1. Ba2ZrTiO6 (space group P4mm): PBEsol formation energy -3.28 eV per atom
2. cubic Fe3GaN (space group Pm-3m): PET-OMat-S (machine-learned potential) formation energy -0.19 eV per atom
3. orthorhombic BaZnOS (space group Cmcm): PBEsol calculated band gap 2.15 eV [observed: band gap = 3.9 eV (powder, diffuse reflectance)]
4. trigonal TaNb2TiCo8 (space group P3m1): SevenNet-0 (machine-learned potential) bulk modulus 212 GPa
5. monoclinic Cd6S3Se2Te (space group Cm), uniaxially strained by -1.5% along [001]: Stillinger-Weber (force field) volume 27.0 Å³ per atom
6. cubic BaSrMgTeO6 (space group F-43m): PBE density 5.843 g/cm³, mean distance to the nearest neighbour 2.154 Å, lattice constant a 8.131 Å, mean distance from the Te site to its 6 nearest neighbours 1.954 Å
7. Ni5CuAl6 (space group Cmmm), +2.4% shear strain between [001] and [100]: EAM (force field) energy relative to the unstrained cell 1.526 meV/atom, shear stress 1.523 GPa
8. K2NiF4-type Sr2TiO4, biaxially strained by -2% in the (110) plane: PBE calculated band gap 1.95 eV [observed: unstrained Sr2TiO4 (Ruddlesden-Popper n=1 layered perovskite, tetragonal, I4/mmm): band gap = 3.33 eV (powder, UV-Vis diffuse reflectance)]